When a two-dimensional crystal of ZrI2 (zirconium iodide) is calculated with GGA-PBEsol, the E_vac − E_CBM is 3.69 eV.
When orthorhombic NaCdAs (sodium cadmium arsenide) in #62 is calculated with HISS, the theoretical band gap is 0.56 eV.
Experimentally, undoped Bi4Ge3O12 (eulytite, I-43d) has a band gap of 4.1 eV (298 K, approximate value). We ran HSEsol on Ru substituting for Bi in Bi4Ge3O12 in I-43d (1 in 8) and found that its theoretical width of the largest electronic gap close to E_F is 2.437 eV, its theoretical E_LUMO − E_HOMO is 2.437 eV, its total spin magnetic moment of the cell is 1 μB and its largest atomic spin magnetic moment is 0.700 μB.
We ran LDA on monoclinic Cu2TiTe3 (copper titanium telluride) in #11 and found that its density of states N(E) averaged over approximately E_F ± 0.4 eV is 0.323 states/eV per atom.
When a (10-10) slab of trigonal Ti6In2O (titanium indium oxide) in #164 (15.2-Å-thick slab) is calculated with GGA-PBEsol, the density of states N(E) averaged over approximately E_F ± 0.2 eV is 1.217 states/eV per atom.
We ran r²SCAN on the (100) surface of AuSnBi2 in Pmmn (3.9 Å film) and found that its surface energy γ is 0.37 J/m^2.
When aluminum-site platinum (PtAl) in 2H delafossite AgAlO2 (12.5% Pt substitution) is calculated with AM05 (remark: doubtful), the total spin magnetic moment of the cell is 0.005 μB and the largest atomic spin magnetic moment is 0.002 μB.
When a neutral aluminum-on-gallium antisite (AlGa) (site 4 of 4) in monoclinic InGa4Al3N8 (indium gallium aluminum nitride) in #8 (32 atoms per supercell) is calculated with r²SCANh, the theoretical width of the largest electronic gap close to E_F is 3.149 eV and the theoretical E_LUMO − E_HOMO is 3.149 eV.
When titanium-site tantalum (TaTi) in tetragonal TiAu2 intermetallic in #139 (on 1 of 9 sublattice sites) is calculated with r²SCAN, the a-axis lattice constant is 3.441 angstrom, the c lattice constant is 8.586 angstrom, the average distance from the dopant site to its 10 nearest neighbors is 2.834 angstrom and the change in average atomic volume is 0.410 %.
We ran GGA-PBEsol on Ge substituting for As (site 1 of 6) in In2Ga5PAs6 in Cm (1 in 18) and found that its theoretical E_LUMO − E_HOMO is 0.000 eV.
We ran GGA-PBEsol on a neutral vanadium-on-silicon antisite (next to 2 Hf, 2 Si, 2 Ti and 2 V) in triclinic HfTi2VSi8 (hafnium titanium vanadium silicide) in #1 (36-atom supercell, referenced to the pure elements) and found that its ΔE_f is 1.01 eV.
When gallium-site indium (InGa) in rhombohedral Nb2GaC (niobium gallium carbide) in #166 (on 1 of 7 sublattice sites) is calculated with r²SCAN+SOC, the energy of substitution is 0.38 eV.
When a (101) slab of η-Mn3N2 (10.9-Å-thick slab) is calculated with HSE06 (remark: not the ground state), the net magnetization is 2.40 μB/atom.
When a (11-20) slab of hexagonal Al2PAs in #187 (5.5-Å-thick slab) is calculated with GGA-PBEsol (remark: doubtful), the work function φ is 5.44 eV.
When a (110) slab of tetragonal Mg3Sc4Rh intermetallic in #123 (11.5-Å-thick slab) is calculated with r²SCAN (remark: doubtful: the cells may be in different spin or electronic states, so their differences needn't come from the stated change), the net magnetization is 0.02 μB/atom.
When tetragonal AgCuSb (silver copper antimonide) in #129 is calculated with vdW-DF3-opt2, the single-crystal elastic constant C33 is 146.5 GPa, the single-crystal elastic constant C44 is 13.62 GPa, the Poisson's ratio ν_H in the Hill approximation is 0.393, the polycrystalline longitudinal sound velocity is 3.627 km s⁻¹, the polycrystalline shear wave velocity is 1.526 km s⁻¹ and the Θ_D (elastic) is 193.3 K.
We ran GGA-PBEsol on a (0001) slab of rhombohedral Nb2V3Mo2 intermetallic in #166 (6.2-Å-thick slab) and found that its net magnetization is 0.46 μB/atom.
When bulk Si (4-layer polytype, P63/mmc) is measured, the band gap is 1.2 eV (optical transmission). We ran TASK on a (10-11) slab of hexagonal diamond Si (d_slab = 4.4 Å, hydrogen termination) and found that its theoretical band gap is 2.31 eV.
We ran HISS on a (110) slab of monoclinic Ti2Se (titanium selenide) in #12 (9.8-Å-thick slab) (remark: doubtful: it includes the strain energy of another functional's geometry) and found that its surface energy γ is 1.50 J/m^2.
When the (110) surface of ScAuAg in I4mm (5.0 Å film) is calculated with r²SCAN, the density of states N(E) averaged over approximately E_F ± 0.2 eV is 0.845 states/eV per atom.
We ran LDA on NiCo2O4 in I41/amd and found that its density of states N(E) averaged over approximately E_F ± 0.4 eV is 0.726 states/eV per atom, its near-E_F spin polarization is -43.47 % and its largest atomic spin magnetic moment is 1.161 μB.
We ran r²SCAN on orthorhombic CsAuS (cesium gold sulfide) in #63 and found that its theoretical smallest direct gap is 2.372 eV.
When the (11-20) surface of KZrTe2 in R3m (8.1 Å film) is calculated with optB88-vdW, the work function φ is 3.50 eV.
We ran r²SCAN on monoclinic FeCo4Ir7 intermetallic in #10 and found that its bulk modulus K is 278 GPa.